Simulation summary

With DFT-r2SCAN, we obtain for Cu<sub>4</sub>BrCl<sub>3</sub> (P-43m) (remark: doubtful) a static dielectric constant ε<sub>0</sub> of 7.1.
Calculations on MoSeTe (P6<sub>3</sub>mc) with PBE+D3(BJ) yield a static dielectric constant ε<sub>0</sub> of 17.6.
Calculations on ScBr<sub>2</sub>Cl (Pm) with DFT-PBEsol yield a static dielectric constant ε<sub>0</sub> of 6.8.
Calculations on zinc-blende ZnS (F-43m) with DFT-PBE yield a static dielectric constant ε<sub>0</sub> of 9.5. Measurements on it find a static permittivity of 8.9 (300 K, oscillator fit to infrared reflectivity).
Calculations on SnGe3S6Se2 (P1) with DFT-PBEsol yield a static dielectric constant ε<sub>0</sub> of 10.0.
With DFT-PBEsol, we obtain for ordered ZnTe0.25S0.25Se0.5 (Pm) (remark: doubtful) a static dielectric constant ε<sub>0</sub> of 10.4.
With DFT-PBEsol, we obtain for Si3GeO8 (C2) a static dielectric constant ε<sub>0</sub> of 4.4.
With DFT-PBEsol, we obtain for CuAgI2 (P-4m2) (remark: doubtful) a static dielectric constant ε<sub>0</sub> of 7.7.
Calculations on AlScY<sub>2</sub>O<sub>6</sub> (R3) with DFT-PBEsol yield a static dielectric constant ε<sub>0</sub> of 18.3.
With DFT-PBE, we obtain for Cs2GeF6 (Fm-3m) a static dielectric constant ε<sub>0</sub> of 5.9.
With DFT-PBEsol, we obtain for Cs<sub>2</sub>TeBrCl<sub>5</sub> (I4mm) a static dielectric constant ε<sub>0</sub> of 7.8.
Calculations on AlInCu<sub>2</sub>O<sub>4</sub> (R-3m) with DFT-PBEsol (remark: doubtful) yield a static dielectric constant ε<sub>0</sub> of 9.6.
With DFT-PBE, we obtain for SnTiSr<sub>2</sub>O<sub>6</sub> (Fm-3m) a static dielectric constant ε<sub>0</sub> of 55.9.
With DFT-PBEsol, we obtain for Hf3TiO8 (I-42m) a static dielectric constant ε<sub>0</sub> of 47.6.
Calculations on thortveitite (Sc<sub>2</sub>Si<sub>2</sub>O<sub>7</sub>) with DFT-PBEsol yield a static dielectric constant ε<sub>0</sub> of 10.4.
With DFT-PBEsol, we obtain for Sc4AlGaN6 (C2/m) a static dielectric constant ε<sub>0</sub> of 71.4.
Calculations on matlockite-type BaFI (P4/nmm) with DFT-PBEsol yield a static dielectric constant ε<sub>0</sub> of 9.7. As measured, it has a static permittivity of 8.8.
Calculations on Ti<sub>3</sub>GeO<sub>8</sub> (P2) with DFT-PBEsol yield a static dielectric constant ε<sub>0</sub> of 47.8.
With DFT-PBEsol, we obtain for Ag2Nb2N3F3 (C2) (remark: doubtful) a static dielectric constant ε<sub>0</sub> of 67.9.
Calculations on SnZrHf<sub>2</sub>O<sub>8</sub> (P1) with DFT-PBEsol yield a static dielectric constant ε<sub>0</sub> of 18.6.
Calculations on Al<sub>2</sub>AsP (P-4m2) with DFT-PBE (remark: doubtful) yield a static dielectric constant ε<sub>0</sub> of 11.0.
Calculations on Al<sub>2</sub>GaInP<sub>3</sub>As (Cm) with DFT-PBE (remark: doubtful) yield a static dielectric constant ε<sub>0</sub> of 12.6.
Calculations on NaLiTa2O6 (R3) with DFT-PBEsol yield a static dielectric constant ε<sub>0</sub> of 48.6.
With DFT-PBE, we obtain for MgHfO3 (R3c) a static dielectric constant ε<sub>0</sub> of 17.7.